HSE06 predicts that antifluorite lithia has a volume of 7.9 Å^3/atom. In the lab, it shows a volume of 8.22 Å³/atom (diffraction).
RPBE predicts that cementite-type Pd$_3$Si has a volume of 15.2 Å^3/atom.
r2SCAN+D3 gives double perovskite barium zinc tungstate a volume of 13.3 Å^3/atom. In experiments on it, the volume is 13.37 Å³/atom (diffraction).
r²SCAN predicts that awaruite (FeNi$_3$) has a volume of 10.8 Å^3/atom. Experimentally, it has a volume of 11.14 Å³/atom (diffraction).
BLYP predicts that beta-NaFeO2-type lithium gallium sulfide has a volume of 21.5 Å^3/atom. As measured, LiGaS2 (Pna21) has a volume of 20.01 Å³/atom (diffraction).
BLYP predicts that cubic tin monotelluride has a volume of 35.9 Å^3/atom. Experimentally, SnTe (Fm-3m) has a volume of 31.45 Å³/atom (diffraction).
r²SCAN gives B32 lithium aluminide a volume of 15.9 Å^3/atom.
revPBE predicts that ErAu$_2$ [I4/mmm] has a volume of 21.2 Å^3/atom. Measurements on it find a volume of 19.94 Å³/atom (diffraction).
vdW-DF2 gives rock-salt lithium iodide a volume of 29.2 Å^3/atom. When it is measured, the volume is 27.00 Å³/atom (diffraction).
vdW-DF2 predicts that zinc-blende beryllium sulphide [F$\bar{4}$3m] has a volume of 15.0 Å^3/atom.
rev-vdW-DF2 gives LaAl [Cmcm] a volume of 26.0 Å^3/atom.
LAK predicts that tetragonal CsAuCl$_3$ perovskite [I4/mmm] has a volume of 31.1 Å^3/atom. As measured, CsAuCl3 (I4/mmm) has a volume of 30.49 Å³/atom (diffraction).